{"compound": "PbMg4Zn14Sn3Te2O32", "space_group": "C2", "system": "Li replacing Zn (Li_Zn)", "method": "derived from HSE06, and from the study of a defect (r²SCAN, against HSE06's band edges, with one trapped carrier's self-interaction removed)", "energy separation between the dopant's acceptor level and the closer band edge [eV]": 1.12}
{"compound": "KS4", "space_group": "C2", "method": "r²SCAN+rVV10, harmonic", "lowest zone-center optical phonon frequency from r2SCAN (imaginary modes shown as negative) [cm^-1]": 20, "maximum Γ-point phonon frequency ω_max (r²SCAN, no non-analytic term correction) [cm^-1]": 505, "lowest wavenumber of the cell-doubling phonons calculated with r2SCAN (negative if imaginary) [cm^-1]": -11, "upper limit of the r2SCAN phonon spectrum [cm^-1]": 506}
{"compound": "LiHg2", "space_group": "P6/mmm", "method": "DFT-r2SCAN", "magnetic moment [μB per atom]": 0.0}
{"compound": "La4Au9Ga24", "space_group": "C2/m", "system": "(001) surface", "method": "DFT-PBEsol", "surface energy σ [J m-2]": 0.8}
{"compound": "CuGa3Se5", "space_group": "C222", "method": "r²SCAN+rVV10", "calculated density [g cm⁻³]": 5.31, "E_compound − E_competing phases [meV per atom]": 90, "cohesive energy per atom [eV/atom]": 3.52}
{"compound": "Ca3Sc4O9", "space_group": "R3", "method": "DFT-r2SCAN", "shear elastic modulus [GPa]": 67, "Young's modulus [GPa]": 174}
{"compound": "Ti2CuAu2", "space_group": "I4/mmm", "method": "DFT-r2SCAN", "average volume per atom [Å3/atom]": 16}
{"compound": "Ba3Ge2Se2", "space_group": "Amm2", "system": "(102) surface plane", "method": "r²SCAN+rVV10", "surface energy σ [J m-2]": 0.4}
{"compound": "Ta3AuC2", "space_group": "P-3m1", "method": "DFT-r2SCAN", "calculated density [g cm⁻³]": 15.54, "E_compound − E_competing phases [meV per atom]": 8, "cohesive energy per atom [eV/atom]": 7.67, "DOS(E_F) [per eV per atom]": 0.24}
{"compound": "BaIrZn", "space_group": "P63/mmc", "method": "DFT-r2SCAN", "compression modulus [GPa]": 66}
{"compound": "MgTa5N6", "space_group": "P63/mmc", "method": "DFT-r2SCAN", "ΔH_f [eV/atom]": -1.3}
{"compound": "Ca(SCN)2", "space_group": "C2/c", "system": "(100) surface plane", "method": "band alignment in G0W0 (on r²SCAN's bands)", "IP (G0W0, most stable surface) [eV]": 8.17, "one-shot GW electron affinity at the most stable facet [eV]": 2.13}
{"compound": "Pb4Sb5AsO18Br2", "space_group": "P3", "method": "HSE06+D3", "magnetic moment [μB per atom]": 0.0}
{"compound": "Sr7Pd8AuF48", "space_group": "P-1", "method": "DFT-HSE06", "remark": "the magnetic order is undecided", "maximum local magnetic moment [Bohr magnetons]": 0.61, "magnetic polarization J [T]": 0.01}
{"compound": "Y2Te3", "space_group": "R-3m", "system": "element: Te", "method": "r²SCAN+D4", "E_f(V_Te) at the surface [eV]": 3.69}
{"compound": "alpha-SeO2", "method": "r²SCAN+rVV10", "compression modulus [GPa]": 31}
{"compound": "HgOS", "space_group": "P21", "method": "r²SCAN+rVV10", "magnetic moment [μB per atom]": 0.0}
{"compound": "Ba2SrTeO6", "space_group": "C2/m", "system": "(11-1) surface plane", "method": "r²SCAN+rVV10", "remark": "from the mean of two faces 0.7 eV apart; about 1.3 eV less on a face of like energy", "semilocal ionisation potential IP = E_vac − E_V [eV]": 4.92, "electron affinity χ from a semilocal functional [eV]": 0.56}
{"compound": "Sr3TiGe2O9", "space_group": "P-3m1", "method": "DFT-HSE06", "average volume per atom [Å3/atom]": 11}
{"compound": "N3SO2F", "space_group": "Cc", "method": "r²SCAN+rVV10", "compression modulus [GPa]": 13}
{"compound": "KRu4Sb12", "space_group": "Im-3", "method": "DFT-r2SCAN", "magnetic moment [μB per atom]": 0.0}
{"compound": "Ru15Zn2Al", "space_group": "C2/m", "method": "DFT-r2SCAN", "average volume per atom [Å3/atom]": 14}
{"compound": "Hf5Nb4C6", "space_group": "C2/m", "method": "DFT-r2SCAN", "ΔH_f [eV/atom]": -0.8}
{"compound": "Heusler Rh2MnGe", "space_group": "Fm-3m", "system": "(331) surface", "method": "DFT-r2SCAN", "workfunction [eV]": 4.4}
{"compound": "NaPt8", "space_group": "P-3m1", "system": "(0001) surface plane", "method": "DFT-PBEsol", "surface energy σ [J m-2]": 1.2}
{"compound": "Ni6HgIn", "space_group": "P-6m2", "method": "r²SCAN+rVV10", "maximum local magnetic moment [Bohr magnetons]": 0.47, "magnetic polarization J [T]": 0.28, "absolute value of the spin polarization at E_F [%]": 68, "energy advantage of parallel spin alignment over the best alternative arrangement [meV per magnetic atom]": 4}
{"compound": "Heusler Co2TiSn", "method": "DFT-r2SCAN", "average volume per atom [Å3/atom]": 14, "measured": "volume 13.91 Å³/atom (diffraction)"}
{"compound": "FeScSi2O7", "space_group": "C2", "system": "element: Li", "method": "r²SCAN+U", "average binding energy E_b of Li inserted into the lattice voids [eV]": 2.03, "average Li intercalation voltage [V]": 2.03, "volume expansion upon Li insertion [%]": 6.3, "number of Li atoms inserted per formula unit": 1, "decomposition energy after filling with lithium (negative if stable) [meV per atom]": 67}
{"compound": "Sc4Zr4C7", "space_group": "I4/mmm", "method": "DFT-r2SCAN", "remark": "the magnetic order is undecided", "maximum local magnetic moment [Bohr magnetons]": 0.04, "magnetic polarization J [T]": 0.06, "absolute value of the spin polarization at E_F [%]": 2}
{"compound": "Ni4Pd2In2N", "space_group": "P4/mmm", "method": "DFT-r2SCAN", "average volume per atom [Å3/atom]": 13}
{"compound": "Ta4Ni4In3Ga", "space_group": "P-43m", "system": "(221) surface, no spin", "method": "DFT-PBEsol", "remark": "may be polar", "surface energy σ [J m-2]": 2.3}
{"compound": "LiPtSb2", "space_group": "P-3m1", "system": "(10-13) surface plane", "method": "DFT-r2SCAN", "surface energy σ [J m-2]": 0.6}